Simulation summary

Calculations on Cu3Au-type GeMn3 with r2SCAN yield a largest atomic moment of 3.51 μB, a magnetisation of 0.00 T, a size of the spin polarisation at Fermi level of 0.00 % and a lead of parallel spins over the best other order of -115 meV per magnetic atom. Measurements on GeMn3 (Pm-3m) find an ordered moment of 0.87 μB (powder, for Mn, saturation magnetisation per Mn). Measurements on GeMn3 (D0_22, I4/mmm) find a saturation magnetisation of 0.09 T (298 K).